Compound	Space group	System	Functional	Cell volume per atom [Å^3/atom]	observed
magnesium copper sulfide MgCu<sub>2</sub>S<sub>2</sub>	I4/mmm, tetragonal	-	GGA-PBEsol	15.2	-
intermetallic NbRuNiAl	P4mm, tetragonal	-	AM05	13.7	-
calcite calcium carbonate	-	under biaxial strain of +1.6% in the (0001) plane	PW91	12.7	unstrained CaCO3 (R-3c): volume 12.27 Å³/atom (diffraction)
Li	Fm-3m	+2.4% biaxial strain in the (110) plane	SevenNet-l3i5 (machine-learned potential)	20.7	unstrained Li (Fm-3m): volume 21.35 Å³/atom (diffraction)
AlWC2	P-6m2	-	GGA-PBE	11.7	-
strontium cadmium silicide SrCd<sub>2</sub>Si<sub>2</sub>	P-3m1, trigonal	-	PET-OMAD-S (machine-learned potential)	24.3	-
rhombohedral Al4C3	R-3m	+0.8% uniaxial strain along [0001]	PET-MAD-S 1.6 (machine-learned potential)	11.6	unstrained Al4C3 (R-3m): volume 11.42 Å³/atom (diffraction)
half-Heusler HfPtGe	F-43m	+2% biaxial strain in the (110) plane	MACE-MPA-0 (machine-learned potential)	19.9	-
tantalum hafnium carbide TaHfC<sub>2</sub>	P4/mmm, tetragonal	-	PET-OMAD-S (machine-learned potential)	11.5	-
CsCl-type MgAu	-	-	GGA-PBEsol	17.3	volume 17.48 Å³/atom (diffraction)
carobbiite (potassium fluoride)	-	under an applied pressure of 10 GPa	PET-OMAD-S (machine-learned potential)	15.4	KF (Fm-3m) at ambient pressure: volume 19.11 Å³/atom (diffraction)
magnesium lead tin selenide MgPbSnSe<sub>3</sub>	P3m1, trigonal	-	PET-OMAD-S (machine-learned potential)	25.0	-
C1 N1 Na1 O1	R3m, rhombohedral	under biaxial strain of -2% in the (11-20) plane	vdW-DF	14.6	unstrained C1 N1 Na1 O1 (R3m): volume 13.93 Å³/atom (diffraction)
D019 Ti<sub>3</sub>Sn	P6<sub>3</sub>/mmc, hexagonal	-	GGA-PBE	18.3	-
Al2AsSb	P-4m2	-2% biaxial strain in the (001) plane	GGA-PBEsol	25.4	-
Ge1 S1 Se1	P3m1, trigonal	uniaxial strain ∥ [0001]: -1%	PET-OMat-S+D3(BJ) (machine-learned potential)	21.1	-